crystal; symmetry; system; theory; remark; result; measured
inverse spinel Cd2SnO4; Imma; -; LDA; -; volume 13.7 Å³ per atom; Cd2SnO4 (Pbam): volume 12.51 Å³/atom (diffraction)
BiFe3F12; Im-3m; -; PBE+U; -; formation energy -2.65 eV per atom; -
BaSrTi2O6; Pm; +2.4% biaxial strain in the (100) plane; PBEsol; doubtful; hole mass (harmonic mean over directions) 1.230 m_e; -
LiBO2 (lithium metaborate); P2_1/c; -; PBEsol; -; volume 9.3 Å³ per atom; volume 9.26 Å³/atom (diffraction)
Fe5Ni; Cmmm; (001) in-plane biaxial strain of -1.5%; EAM (force field); -; volume 11.1 Å³ per atom; -
InFe3O6; R3; -; PET-OMat-S (machine-learned potential); -; bulk modulus 172 GPa; -
HfS2 (hafnium disulfide); -; nanosheet; HSE06; -; calculated smallest direct gap 2.989 eV; -
ZrRuSi; P-62m; (11-20) in-plane biaxial strain of +3%; r2SCAN; -; "density of states within about 0.2 eV of the Fermi level 0.424 states/eV per atom; energy relative to the unstrained cell 30.16 meV/atom; mean in-plane stress, positive in tension 9.631 GPa"; -